Cu2SnO2 (C2/c) was studied in HISS, where its theoretical smallest direct gap equals 2.567 eV and its hole mass (harmonic mean over directions) equals 0.961 m_e.

Within DFT-LDA, rhombohedral Cl6In2LaRb (R3) (-0.8% isotropic strain within the (10-10) plane) is found to have a theoretical smallest direct gap of 3.385 eV.

Within HSE06 hybrid DFT, Ca6S5Se (C2/m) (at 2 GPa) is found to have a theoretical smallest direct gap of 3.926 eV.

Within HSE06 hybrid DFT, orthorhombic I3In2Na (Immm) (-1.5% isotropic strain within the (010) plane) is found to have a theoretical smallest direct gap of 2.435 eV.

monoclinic CuS2Y (P2/m) was studied in HSE06 hybrid DFT, where its theoretical smallest direct gap equals 2.493 eV.

Rb2Li2ThO4 (C2/m) was studied in HSE06 hybrid DFT, where its theoretical smallest direct gap equals 4.214 eV.

wolframite-type NbO4Sc (P2/c) was studied in DFT (PBEsol), where its theoretical smallest direct gap equals 3.587 eV. Experiment gives it a band gap of 4.8 eV (monoclinic wolframite-type, powder, UV-vis diffuse reflectance).

monoclinic H2K2S (C2/c) was studied in DD-RSH-CAM, where its theoretical smallest direct gap equals 6.386 eV.

wurtzite ZnS (P63mc) (+4.5% shear strain between [0001] and [11-20]) was studied in HSE06 hybrid DFT, where its theoretical smallest direct gap equals 3.232 eV. When unstrained ZnS (2H, P63mc) is measured, the band gap is 3.91 eV (2 K, gap at Gamma).

Within HSE06 hybrid DFT, CdZn3W4O16 (P2) is found to have a theoretical smallest direct gap of 4.472 eV.

Within HISS, tetragonal Cu2GeMgTe4 (I-42m) (pressurized to 4 GPa) is found to have a theoretical smallest direct gap of 1.571 eV.

tetragonal Ca2CsRbSb2 (P4mm) (in the unit cell of CsRbCa2Bi2) was studied in DFT (PBEsol), where its theoretical smallest direct gap equals 1.600 eV.